First-principles data

According to DFT-LDA, AsVSe4 (space group P-6m2) (constrained to the SbVSe4 lattice) has a density of states N(E) averaged over approximately EF ± 0.2 eV of 0.504 states/eV per atom, a spin polarization ratio near the Fermi energy of -26.09 % and a maximum spin magnetic moment on a single atom of 0.857 μ_B.

At the r2SCAN meta-GGA level, PbGeSeTe (space group P4/mmm) (constrained to the SnGeSeTe lattice) shows an average nearest-neighbour interatomic distance of 2.983 Å and an average distance from the Pb site to its 6 nearest neighbors of 3.017 Å.

At the GGA-PBEsol level, B3P2N (space group Cmc21) (remark: without LO-TO splitting) shows a highest-frequency Γ mode without LO–TO splitting of 938 1/cm.

According to GGA-PBEsol, fcc palladium has a volume of 14.6 A^3/atom. In experiments on it, the volume is 14.71 Å³/atom (diffraction).